Simulation summary

ZrTi2TaVN5 (space group Imm2), -3% uniaxial strain along [001] by DFT (PBE) -> magnetic moment 0.13 μB/atom
CdSbSnBr (space group Pmmn), +0.75% uniaxial strain along [010] by DFT (PBEsol) -> longest distance from Cd to its first shell of neighbours 2.994 Å, mean transverse strain -0.282 %
Al8Se5S3 (space group Pm), +2.4% biaxial strain in the (001) plane by optB88-vdW -> computed band gap 1.12 eV
ReMn2Sn (space group Fm-3m) by DFT (r2SCAN) (remark: doubtful) -> density of states within about 0.2 eV of the Fermi level 0.674 states/eV per atom, mean Fermi velocity 2.838 10⁵ m/s
GeBi2Te4, sheet, +1.5% biaxial strain in its plane by MS2 -> computed band gap 0.25 eV
GeSb2Se4, sheet, +1.6% biaxial strain in its plane by rev-vdW-DF2 -> energy relative to the unstrained cell 3.379 meV/atom, mean in-plane stress, positive in tension 1.681 N/m
SnGeO4 (space group Cmmm), -1.5% biaxial strain in the (010) plane by DFT (PBEsol) -> electron effective mass 0.19 m_e
ZrTiN2 (space group C2/m), -3% uniaxial strain along [001] by DFT (r2SCAN) -> lattice constant a 13.71 Å, lattice constant b 3.167 Å, lattice constant c 6.068 Å, density 6.484 g/cm³, mean distance to the nearest neighbour 2.162 Å, shortest distance from Ti to its first shell of neighbours 2.119 Å
W3MoS8 (space group P-6m2), +1.2% shear strain between [0001] and [11-20] by rVV10 -> computed smallest direct gap 1.359 eV [experiment: Mo0.25W0.75S2 (alloy, P63/mmc): band gap = 2.27 eV (1 layer, 300 K, scanning tunnelling spectroscopy)]
h-BN, +1.5% shear strain between [11-20] and [1-100] by optB88-vdW -> electron effective mass 0.55 m_e
CuGaW2O8 (space group C2/c), +1% biaxial strain in the (100) plane by DFT (PBEsol) -> electron effective mass 1.91 m_e
WVS3Se (space group P3m1), +3% uniaxial strain along [11-20], other dimensions held by HSE03 -> magnetic moment 0.17 μB/atom
B2Al5P2As5 (space group R3m) by LAK -> computed smallest direct gap 0.900 eV
In6Ga6TeS2Se9 (space group P31m), +2.4% biaxial strain in the (0001) plane by PBE+D3(BJ) -> energy relative to the unstrained cell 7.915 meV/atom, mean in-plane stress, positive in tension 1.965 GPa
TiV2NbO8 (space group Pmmm), -1.6% uniaxial strain along [100] by DFT (PBE) -> density of states within about 0.4 eV of the Fermi level 0.479 states/eV per atom, spin polarisation near the Fermi level 74.22 %, largest spin moment on one atom 1.241 μB, energy relative to the unstrained cell 2.675 meV/atom, uniaxial stress, positive in tension -4.668 GPa
Tl2As2SnS6 (space group P-3), -2.4% biaxial strain in the (0001) plane by GLLB-SC -> electron effective mass 0.42 m_e